Computed values

[DFT-LDA] rhombohedral TaBiBa2O6, substitutional Ag on the Ba site (Ag(Ba)), substitution level 1/6 (remark: doubtful): net spin moment of the cell = 0.005 μB, largest spin moment on one atom = 0.000 μB
[WC] InCuSSe in P3m1, (11-20) surface, d_slab = 4.0 Å: calculated smallest direct gap = 1.148 eV; vs experiment: bulk InCuSSe (alloy, I-42d): band gap = 1.2 eV
[GGA-PBE] GeSi5P4N4 in Pm: volume = 15.6 Å³/atom
[PBE+D3(BJ)] 2H-SnS2 in P-3m1, sheet, 2 layers: mean distance to the nearest neighbour = 2.587 Å, height between the outermost atoms = 8.786 Å, mean spacing of the layers = 5.818 Å